* CoRuNiGa3 (I4/mmm): DFT (PBEsol) E_form -0.37 eV/atom
* GaLaRh (P4/nmm), (100) slab, 8.6 Å film: DFT (PBEsol) electronic density of states near the Fermi level (within about 0.2 eV) 0.729 states/eV per atom
* Ag12InSn3 (P4/mmm), neutral Ag vacancy (site 2 of 5), 32-atom cell: TM electronic density of states near the Fermi level (within about 0.4 eV) 0.350 states/eV per atom
* Ca2O3Sr (P-3m1), In substituting for Ca, 1 in 8: LDA (VWN) (remark: doubtful) total spin moment m_s of the cell 0.104 Bohr magnetons, maximum spin magnetic moment on a single atom 0.031 Bohr magnetons
* O6S2Sm6Te (P-31m): DFT (r2SCAN) magnetic moment per atom 2.00 Bohr magnetons per atom
* CaMgFe6O10 (Amm2): DFT (PBEsol) (remark: doubtful: the cell and its end members may not have kept one structure) alloy formation enthalpy from the Cmcm parent compounds CaFe3O5 and MgFe3O5 5.506 meV atom⁻¹
* AgGa3Al (P63mc), neutral Ga vacancy (next to 3 Al and 9 Ga), 40-atom cell, from the pure elements: DFT (r2SCAN) (remark: doubtful) formation energy 0.12 eV
* Pt5Pd (P4/mmm), neutral B interstitial, 24-atom cell, Pt-rich: r2SCAN+SOC (remark: doubtful: it includes the strain energy of another functional's geometry) formation energy -0.35 eV
* In6LaY2 (P6/mmm), (10-10) slab, 22.1 Å film: DFT (PBEsol) surface energy 0.78 J/m^2
* I2S2Zr (C2/m), 2D form, 2 layers: rVV10 E_vac − E_CBM 4.76 eV
* Al5Rh (I4/mcm), neutral Al vacancy (2-fold site), 48-atom cell: DFT (LDA) electronic density of states near the Fermi level (within about 0.4 eV) 0.371 states/eV per atom
* NiS4Ta2 (P-3m1), 2D form, 1 layer: rVV10 magnetic moment per atom 0.08 Bohr magnetons per atom
* CaCl4Cs2 (I4/mmm): hybrid DFT (HSE06) average volume per atom 36.4 Å3/atom
* As2PdZr (P4/nmm): r2SCAN+SOC (remark: doubtful: it includes the strain energy of another functional's geometry) E_form -0.81 eV/atom
* Au2CaZn5 (Immm): r2SCAN+SOC electronic density of states near the Fermi level (within about 0.2 eV) 0.362 states/eV per atom
* TaSe2 (P-6m2), Mg substituting for Ta (site 3 of 3), 1 in 16: r2SCAN+D3(BJ) (remark: doubtful: the cells may differ in a second way, such as a distortion that only some of them made, so their differences needn't come from the stated change) energy of substitution 1.35 eV
* EuHg (Pm-3m), neutral Hg on the Eu site, 32-atom cell, Hg-rich: DFT (PBEsol) formation energy -0.34 eV
* ordered Rb0.5K0.5SbS2 (C2), (100) slab, 15.2 Å film: MACE-MPA-0 (machine-learned potential) surface energy 0.21 J/m^2
* Na2MoF6 (P-31m), neutral Na interstitial, 27-atom cell: MVS total spin moment m_s of the cell 6.997 Bohr magnetons, maximum spin magnetic moment on a single atom 2.044 Bohr magnetons
* InGa5Se2S4 (Cm), Te substituting for Se (site 2 of 2), 1 in 6: rev-vdW-DF2 (remark: doubtful: it includes the strain energy of another functional's geometry) energy of substitution 0.65 eV
* Hf2Zr4TiN7 (Cm), neutral N vacancy (site 6 of 7), 42-atom cell: DFT (r2SCAN) electronic density of states near the Fermi level (within about 0.4 eV) 0.345 states/eV per atom
* diyttrium carbide (Y2C) (P-3m1), (11-20) slab, 7.1 Å film: r2SCAN+SOC work function Φ 2.78 eV; vs measured: Y2C (R-3m): work function = 2.9 eV (polycrystal, photoelectron spectroscopy)
* SbSeTe (C2/m), Pb substituting for Sb, 1 in 12: DFT (r2SCAN) energy of substitution -0.03 eV
* Na2O6TeTi (R3): PBEsol+DMFT highest long-lived on-site d-electron moment in the paramagnetic (PM) phase 0.022 Bohr magnetons, max. d-shell μ_inst 1.150 Bohr magnetons
* AuMgY2 (P4/mmm), (110) slab, 10.4 Å film: AM05 (remark: doubtful: it includes the strain energy of another functional's geometry) surface energy 1.20 J/m^2
* ordered Ta0.5Nb0.5Pd5Ag2 (Cmmm): hybrid DFT (HSE06) E_form -0.39 eV/atom
* ordered Sb2Se0.5Te2.5 (Imm2), neutral Te on the Sb site (site 4 of 4), 30-atom cell: TASK (remark: doubtful: the cells may differ in a second way, such as a distortion that only some of them made, so their differences needn't come from the stated change) electronic density of states near the Fermi level (within about 0.4 eV) 0.447 states/eV per atom
* BaCd (Pm-3m): hybrid DFT (HSE06) electronic density of states near the Fermi level (within about 0.2 eV) 0.586 states/eV per atom, average electron speed at the Fermi level 7.568 10⁵ m/s
* GeNi6Zn (P4/mmm): DFT (LDA) electronic density of states near the Fermi level (within about 0.4 eV) 1.206 states/eV per atom, degree of spin polarisation around E_F -7.26 %, maximum spin magnetic moment on a single atom 0.079 Bohr magnetons
* V3Cu (Pm-3n): DFT (PBEsol) electronic density of states near the Fermi level (within about 0.4 eV) 1.358 states/eV per atom, degree of spin polarisation around E_F 4.49 %, maximum spin magnetic moment on a single atom 0.181 Bohr magnetons
* Au2Sb5Se6Si (P1), middle pair: hybrid DFT (HSE06) electronic density of states near the Fermi level (within about 0.4 eV) 0.247 states/eV per atom
* ordered MoReS3.5Se0.5 (Pm), neutral Mo vacancy (next to 5 S and 1 Se), 24-atom cell: BEEF-vdW electronic density of states near the Fermi level (within about 0.4 eV) 0.503 states/eV per atom